a Pourbaix diagram (r2SCAN, with tabulated energies of ions and oxides) predicts that CoNi₇Si₈ (P1̄, No. 2) (pH: 0) has a thermodynamic driving force for aqueous decomposition at pH 0 and a potential of 1.23 V of 5.67 eV atom⁻¹, a mole fraction of constituent elements other than O and H leached or evolved as gas at 1.23 V, pH 0 of 100 % and a volume of O-bearing solid corrosion products normalized to the volume of material consumed (pH 0, 1.23 V) of 0.0.